Calculated properties

CsCl-type LuAu, +1% (001) biaxial strain by LAK → theoretical band gap 0.0 eV; vs experimental value: unstrained LuAu (CsCl type, Pm-3m): band gap = 0 eV (a metal, no gap)
beta-Ga2O3 (C2/m) by PBEsol → theoretical band gap 2.2 eV; vs experimental value: band gap = 4.7 eV (beta (monoclinic), XPS O 1s energy loss)
BiSbO₄ (P4̄m2), at 12 gigapascals by TPSS → theoretical band gap 0.0 eV
ordered Ge₀.₅Sn₀.₅O₂ (P2₁/c), +1.6% (001) biaxial strain by PBE+D3(BJ) → theoretical band gap 0.6 eV